First-principles data

Q: What does GGA-PBEsol give for monoclinic tantalum dioxide(010) surface (P21/c, no. 14) (4.8 Å slab)?
A: The calculated minimum direct band gap is 0.649 eV.
In experiments on TaO2 (P42/mnm), the band gap is 0.3 eV (film, spectroscopic ellipsometry).

Q: What does PET-OMAD-S (machine-learned potential) give for monoclinic Cu2Ag5 (C2/m, no. 12)?
A: The modulus of rigidity (Hill average) is 33.01 GPa, the isotropic Young's modulus in the Voigt–Reuss–Hill (VRH) scheme is 90.77 GPa, the Poisson's ratio (Voigt–Reuss–Hill average) is 0.375, the v_L (polycrystal) is 3.974 km s⁻¹, the polycrystalline transverse sound velocity is 1.778 km s⁻¹ and the Debye temperature from elastic constants is 241.4 K.

Q: What does HSE06+D3 give for an ultrathin sheet of triclinic GaS2 (P-1, no. 2) (number of layers: 3)?
A: The ionization energy is 5.71 eV.

Task: estimate the PET-MAD-S 1.6 (machine-learned potential) result for an ultrathin sheet of Al6TeSe5.
Answer: mixing energy relative to isostructural AlTe and AlSe sheets 7.273 meV per atom

Task: estimate the r²SCAN result for oxygen replacing nitrogen (O_N) (site 1 of 7) in monoclinic NbTi3Zr3N7 (Cm, no. 8) (on 1 of 21 sublattice sites).
Answer: substitutional energy -1.73 eV

Q: What does GGA-PBEsol give for monoclinic Li2NaCs2Br5 (C2/m, no. 12)?
A: The V/N is 31.4 A^3/atom.

Q: What does SG4 give for tetragonal Zn3PtBa (I4mm, no. 107)?
A: The mean density of states in a window of roughly ±0.2 eV centred on E_F is 0.486 states/eV per atom.

Q: What does HISS give for iron replacing titanium (Fe_Ti) (15-fold site) in orthorhombic SnTi3N (Cmcm, no. 63) (on 1 of 18 sublattice sites) (remark: doubtful: the cells may be in different spin or electronic states, so their differences needn't come from the stated change)?
A: The mean density of states in a window of roughly ±0.4 eV centred on E_F is 0.270 states/eV per atom.

Task: estimate the N12 result for H2MnOCl2 (Pnma).
Answer: largest atomic spin magnetic moment 4.441 μB

Task: estimate the r²SCAN result for indium replacing aluminum (In_Al) in orthorhombic AlAu (Cmcm, no. 63) (on 1 of 12 sublattice sites).
Answer: substitutional energy 0.47 eV

Task: estimate the vdW-DF result for trigonal Al2Cu3Ni (P3m1, no. 156).
Answer: mean density of states in a window of roughly ±0.4 eV centred on E_F 0.510 states/eV per atom

Q: What does HSE06+D3 give for an ultrathin sheet of rhombohedral ZnPbTe2 (R3m, no. 160) (number of layers: 3)?
A: The cleavage energy E_cl is 0.19 J/m².